Calculated properties

NiCr2Te4 (space group I41/amd), neutral Cr-on-Ni antisite, 28-atom cell | DFT-LDA | density of states N(E) averaged over approximately EF ± 0.4 eV: 0.519 states/eV per atom | near-EF spin polarization: 28.74 % | net spin magnetization integrated over the cell: 24.87 μ_B | maximum site-projected spin moment: 3.868 μ_B
IrGa4Al (space group I4/mcm, #140) | r2SCAN+SOC | density of states N(E) averaged over approximately EF ± 0.4 eV: 0.342 states/eV per atom
Ti2Nb3CN4 (space group P-6m2, #187), neutral C-site vacancy (V_C), periodic cell with 40 atoms | r2SCAN+SOC | density of states N(E) averaged over approximately EF ± 0.4 eV: 0.401 states/eV per atom
2H-NbS2, Mn-for-Nb substitution (Mn_Nb), substituted fraction x = 1/8 | r2SCAN+rVV10 (remark: doubtful: the cells may be in different spin or electronic states, so their differences needn't come from the stated change) | density of states N(E) averaged over approximately EF ± 0.4 eV: 0.355 states/eV per atom | near-EF spin polarization: -48.71 % | net spin magnetization integrated over the cell: 3.127 μ_B
Ti2CF2 MXene, 2D form, 1 ML | HSE06+D3(BJ) | computed VBM–CBM gap: 0.00 eV
Zr2MnIr2NiAl2 (space group P-4m2, #115), neutral Ir-site vacancy (V_Ir) (site 2 of 2), relative to the pure elements, supercell of 32 atoms | DFT (r2SCAN) (remark: doubtful: the cells may be in different spin or electronic states, so their differences needn't come from the stated change) | defect formation enthalpy ΔHf: 1.35 eV
Mg2Cd3Te5(11-20) surface (space group R3m, #160), d_slab = 9.2 Å | PET-OMAD-S (machine-learned potential) | surface energy: 0.28 J m⁻²
BiTaO4 (space group P-1, #2) | B1WC | computed widest band gap in the vicinity of the Fermi level: 4.157 eV | computed energy of the lowest unoccupied state relative to the highest occupied state: 4.157 eV; vs experiment: band gap 3.06 eV (powder, UV-vis diffuse reflectance)
LiInSi2O6 pyroxene | HSE12 | computed VBM–CBM gap: 6.22 eV
karrooite (MgTi2O5), Sb-for-Ti substitution (Sb_Ti), substituted fraction x = 1/12 | DFT (r2SCAN) | lattice parameter a: 3.755 Å | unit cell dimension b: 9.751 Å | unit-cell edge length c: 10.04 Å | mean dopant–neighbour distance over the 6 closest atoms: 1.982 Å | volume change per atom: 1.277 %
MgZnO2(100) surface (space group Pna21, #33), d_slab = 8.5 Å | DFT (r2SCAN) | E_vac − E_VBM: 5.74 eV
CuGaTeS (space group Cc) | DFT (PBEsol) | atomic volume: 22.2 Å³ per atom